In experiments on MgS (Fm-3m), the density is 2.68 g/cm³ (pycnometry) and the bulk modulus is 78.9 GPa (powder, high-pressure equation of state). r2SCAN gives magnesium sulfide [R3m] a shear modulus of 21.2 GPa, a Young's modulus of 56.8 GPa, a Poisson ratio of 0.34, a density of 2.06 g/cm³, a hydrostatic bulk modulus of 59.8 GPa and a universal anisotropy index of 0.20.

r2SCAN gives Mg1 Sc1 Sn2 [P4/mmm] an energy of formation of -0.4 eV/atom.

r2SCAN shifted to the HSE06 gap + SOC predicts that Bi4 Pb1 S7 [Cm] has a refractive index at long wavelengths of 3.82, an electronic permittivity of 14.6, a refractive index at 589 nm of 4.59, a birefringence at long wavelengths of 0.527, a birefringence at 589 nm of 0.783 and an onset of direct absorption at 1 per μm of 1.02 eV.

r2SCAN gives BaCuIn6 [P4/mmm] a mean Bader basin volume (Ba) of 29.3 Å³, a mean Bader basin volume (Cu) of 18.1 Å³ and a mean Bader basin volume (In) of 27.4 Å³.

r2SCAN gives Am3 Nb1 O7 [P-1] a computed band gap of 0.2 eV.

HSE06 predicts that F2 O1 Sb2 Sr2 Ti2 [I4/mmm] has a sizes of the largest moments within atomic spheres (Ti) of 0.65 μB.

r2SCAN+U gives Ba1 Ni1 O5 Y2 [Immm] an electron mass (along c) of 0.57 m_e, an electron mass (along a) of 0.94 m_e and an electron mass (along b) of 0.99 m_e.

r2SCAN predicts that As1 Co1 In1 [Pmn2<sub>1</sub>] has a wavelength (dip in reflectance) of 500 nm and a reflectance (dip in reflectance) of 52 %.